In the lab, TiGe2 (TiSi2 type, Fddd) shows a density of 6.69 g/cm³ (X-ray). orthorhombic TiGe₂ [Cmcm] was studied in r²SCAN, where its density equals 6.651 g/cm³, its mean nearest-neighbour distance equals 2.603 angstrom, its lattice constant a equals 3.656 angstrom, its lattice parameter b equals 14.35 angstrom, its lattice constant c equals 3.677 angstrom and its shortest Ti nearest-neighbor distance equals 2.671 angstrom. As measured, BaTiO3 (Pm-3m) has a volume of 12.86 Å³/atom (diffraction). Within BLYP, cubic BaTiO₃ is found to have a V/N of 13.5 Å^3/atom. Ti4Nb2C3N3 [Pm] (+1.6% biaxial strain in the (001) plane) was studied in r²SCAN, where its maximum distance from C to its first-shell neighbors equals 2.204 angstrom and its lattice strain perpendicular to the (001) planes equals -1.067 %. Within AM05, cubic Ag₂LiScCl₆ [Fm3̄m] (3 GPa) is found to have a theoretical VBM–CBM gap of 1.56 eV.